Calculated properties

PBEsol predicts that Ag<sub>Cu</sub> in chalcopyrite copper indium disulfide (space group I-42d, #122) (1 in 8) has a unit-cell edge length a of 5.517 Å, a cell parameter along the c axis of 11.11 Å, a mean dopant-site bond length (CN = 4) of 2.478 Å and a per-atom volume change ΔV/V<sub>0</sub> of 1.726 %.

PBE gives Cl substituting for Se (site 2 of 3) in a sheet of Sn3S2Se3Te (1 in 9) a unit-cell edge length a of 3.874 Å, a lattice parameter b of 20.03 Å, a z<sub>max</sub> − z<sub>min</sub> of the atomic positions of 3.593 Å, a mean dopant-site bond length (CN = 3) of 2.844 Å and an areal strain based on area per atom of 0.493 %.

PBE gives AgAu (space group R-3m, #166) a unit-cell edge length a of 2.914 Å, a cell parameter along the c axis of 29.12 Å, a D<sub>calc</sub> of 14.18 g cm⁻³, a mean nearest-neighbour (NN) spacing of 2.914 Å and a shortest interatomic distance of 2.914 Å.

r2SCAN gives Al substituting for Cd in SnCdSe2 (space group P4/mmm) (1 in 8) a unit-cell edge length a of 4.132 Å, a cell parameter along the c axis of 5.840 Å, a mean dopant-site bond length (CN = 6) of 2.687 Å and a per-atom volume change ΔV/V<sub>0</sub> of -0.397 %.

PBEsol gives Ru<sub>2</sub>VTa (space group P4/mmm, #123) a unit-cell edge length a of 2.927 Å, a cell parameter along the c axis of 6.695 Å, a D<sub>calc</sub> of 12.56 g cm⁻³, a mean nearest-neighbour (NN) spacing of 2.603 Å and a shortest interatomic distance of 2.539 Å.

PBE gives a 2D sheet of yttrium sesquiselenide a unit-cell edge length a of 4.152 Å and a z<sub>max</sub> − z<sub>min</sub> of the atomic positions of 6.482 Å.

r2SCAN predicts that Cd<sub>In</sub> in InMg<sub>5</sub> (space group P-62m, #189) (1 in 6) has a unit-cell edge length a of 5.510 Å, a cell parameter along the c axis of 5.071 Å, a mean dopant-site bond length (CN = 12) of 3.136 Å and a per-atom volume change ΔV/V<sub>0</sub> of -0.612 %.

PBE gives Sb substituting for Bi (next to 2 Li and 9 Na) in Na3Li3Bi2 (space group P-6m2) (1 in 6) a unit-cell edge length a of 5.164 Å, a cell parameter along the c axis of 9.195 Å, a mean dopant-site bond length (CN = 11) of 3.185 Å and a per-atom volume change ΔV/V<sub>0</sub> of -1.162 %.

PBE gives C49 titanium disilicide a unit-cell edge length a of 3.546 Å, a lattice parameter b of 13.56 Å, a cell parameter along the c axis of 3.578 Å, a D<sub>calc</sub> of 4.017 g cm⁻³, a mean nearest-neighbour (NN) spacing of 2.503 Å and a shortest interatomic distance of 2.403 Å. Experiment gives it a density of 3.85 g/cm³ (C49, X-ray). Experiment gives TiSi2 (Cmcm) a = 3.55, b = 13.49, c = 3.55 Å (film, X-ray diffraction, on the paper's own axes).

PBEsol gives NiPd<sub>2</sub>RuGe<sub>2</sub> (space group P-4m2, #115) a unit-cell edge length a of 3.633 Å, a cell parameter along the c axis of 6.412 Å, a D<sub>calc</sub> of 10.16 g cm⁻³, a mean nearest-neighbour (NN) spacing of 2.426 Å and a shortest interatomic distance of 2.420 Å.

r2SCAN predicts that Si<sub>N</sub> in wurtzite indium(III) nitride (space group P6<sub>3</sub>mc, #186) (1 in 18) has a unit-cell edge length a of 3.578 Å, a cell parameter along the c axis of 5.837 Å, a mean dopant-site bond length (CN = 4) of 2.474 Å and a per-atom volume change ΔV/V<sub>0</sub> of 3.456 %.

PBE predicts that tetragonal perovskite monostrontium ruthenate (space group I4/mcm, #140) has a unit-cell edge length a of 5.560 Å, a cell parameter along the c axis of 8.045 Å, a D<sub>calc</sub> of 6.322 g cm⁻³, a mean nearest-neighbour (NN) spacing of 2.116 Å and an average distance from Ru to its 6 nearest neighbors of 2.004 Å. When SrRuO3 (orthorhombic, Pnma) is measured, the density is 6.484 g/cm³.

PBEsol predicts that GaSbP<sub>6</sub> (space group R3m, #160) has a unit-cell edge length a of 7.267 Å, a cell parameter along the c axis of 9.821 Å, a D<sub>calc</sub> of 4.185 g cm⁻³, a mean nearest-neighbour (NN) spacing of 2.318 Å and a shortest interatomic distance of 2.237 Å.

PBEsol gives Mn<sub>Ni</sub> in Ni<sub>2</sub>MgO<sub>4</sub> (space group I4<sub>1</sub>/a, #88) (25% Mn) a unit-cell edge length a of 5.819 Å, a cell parameter along the c axis of 8.231 Å, a mean dopant-site bond length (CN = 6) of 1.900 Å and a per-atom volume change ΔV/V<sub>0</sub> of 1.228 %.

r2SCAN gives Al substituting for Si in Ge3SiO8 (space group C2/m) (1 in 4) a unit-cell edge length a of 8.732 Å, a lattice parameter b of 5.662 Å, a cell parameter along the c axis of 4.369 Å, a mean dopant-site bond length (CN = 6) of 1.883 Å and a per-atom volume change ΔV/V<sub>0</sub> of 1.034 %.

PBEsol predicts that Ti<sub>In</sub> in InScO<sub>3</sub> (space group R3c, #161) (1 in 8) has a unit-cell edge length a of 5.397 Å, a cell parameter along the c axis of 14.38 Å, a mean dopant-site bond length (CN = 6) of 2.034 Å and a per-atom volume change ΔV/V<sub>0</sub> of -0.841 %.